Simulation summary

stishovite (SiO2) (P42/mnm), (101) surface, 9.0 Å film by HSEsol => calculated band gap 6.1 eV [lab value: bulk SiO2 (P42/mnm): optical gap 8.75 eV (single crystal, 290 K, optical absorption threshold)]
BaScAuSe$_3$ (barium scandium gold selenide) (P2$_1$/m), (010)-oriented surface, 8.1-Å-thick slab by HSE06 => calculated band gap 2.5 eV
YbCu$_2$Si$_2$ (ytterbium copper silicide) (I4/mmm), (100)-oriented surface, 5.9-Å-thick slab by HISS => calculated band gap 0.0 eV [lab value: bulk YbCu2Si2 (ThCr2Si2 type, I4/mmm): band gap 0 eV (a metal, no gap)]
double perovskite CrNbO$_6$Sr$_2$ by PBEsol+DMFT (remark: not the ground state) => calculated band gap 2.6 eV [lab value: band gap 2.36 eV (diffuse reflectance)]
HgPb$_2$Se$_2$SnTe$_2$ (P2/m) by SCAN (remark: doubtful: the cells may differ in a second way, such as a distortion that only some of them made, so their differences needn't come from the stated change) => calculated band gap 0.0 eV
AlNbC$_2$ (aluminum niobium carbide) (R$\bar{3}$m) by PBEsol => calculated band gap 0.0 eV
K$_5$AuCl$_4$ (potassium gold chloride) (C2/m), (010)-oriented surface, 8.9-Å-thick slab by r2SCAN => calculated band gap 3.8 eV
PbSn3Te4 (Cmmm) by PBEsol0 => calculated band gap 0.6 eV
BaO$_8$PbSrV$_2$ (R3m) by GAM => calculated band gap 3.4 eV
La-Al compound LaAl (Cmcm) by HSE06 => calculated band gap 0.0 eV [lab value: band gap 0 eV (a metal, no gap)]
K3ScH6 (C2/m) by r2SCAN => calculated band gap 3.4 eV
(110)-oriented GeTe surface (P4/m), 13.8-Å-thick slab by HISS => calculated band gap 0.3 eV [lab value: bulk GeTe (R3m): optical gap 0.8 eV (crystalline, approximate absorption edge, probably Burstein-shifted above the true gap)]